DFT results

Crystal	Space group	System	experimental value	Functional	Computed smallest direct gap [eV]
ordered GaAs₀.₂₅P₀.₇₅	P-43m, cubic	-	-	HSE06@PBE	1.919
Na₃CaBiSe₄	P-43m, cubic	-	-	rSCAN	2.237
Pb2TiSnO6	P4mm	-2% uniaxial strain along [110]	-	PBEsol0	3.992
In₂AlAs₂Sb	Imm2, orthorhombic	-	-	GW (G0W0 from PBE)	0.753
ScGa₄Al₃N₈	Pm, monoclinic	-3% uniaxial strain along [100]	-	r²SCAN	3.058
La2BiInO6	P-6m2	-	-	HSE06@PBE	3.726
SrCaO2	P4/mmm	-	-	LDA	3.173
GaSc5N6	Amm2	-1.5% biaxial strain in the (001) plane	-	LDA	1.460
marcasite FeS₂	Pnnm, orthorhombic	-2% biaxial strain in the (001) plane	-	PBEsol	1.194
gamma-CuI	F-43m	at 2 GPa	CuI (sphalerite, F-43m) at ambient pressure: band gap = 2.95 eV (298 K, direct)	HSE06	2.775
HfSiC₂	P3m1, trigonal	-	-	HSEsol	1.570
rock-salt LiCl	-	+2% biaxial strain in the (001) plane	unstrained LiCl (Fm-3m): band gap = 9.4 eV	GW (G0W0 from LDA)	9.000
6H-SiC	P63mc	-	SiC (3C, F-43m): smallest direct gap = 6.0 eV (298 K)	HSE06@PBE	4.160
PbCdSeTe	Pmm2, orthorhombic	-	-	PBEsol	1.206
ilmenite-type MgTiO₃	-	-	band gap = 3.7 eV (geikielite)	WC	3.543
layered α-LiAlO₂	-	+1% uniaxial strain along [0001]	-	PBE	6.505
orthorhombic ε-Ga₂O₃	-	-	smallest direct gap = 4.9 eV (ε (κ))	HSE06	4.281
ordered Ga₀.₅Al₀.₅N	P3m1, trigonal	+6.75% shear strain between [11-20] and [1-100]	-	PBEsol	2.713
In2GaAlS6	P-6m2	-	-	BLYP	0.325
CdZnGeO4	Imma	+1% biaxial strain in the (010) plane	-	r²SCAN0	3.776
ZnSiN₂	R-3m, rhombohedral	-3% biaxial strain in the (0001) plane	-	GW (G0W0 from PBE)	4.284
Mg₈S₄Se₃Te	P3m1, trigonal	+2.25% biaxial strain in the (0001) plane	-	r²SCAN	2.034
ordered Ga₀.₂₅Al₀.₇₅As	Pm, monoclinic	+0.75% shear strain between [001] and [100]	unstrained Ga0.25Al0.75As (alloy, F-43m): smallest direct gap = 2.42 eV (300 K, Schottky barrier photoresponse)	HSE06@PBE	1.748
zinc-blende Si₀.₅Ge₀.₅	-	-	-	HSE06	2.846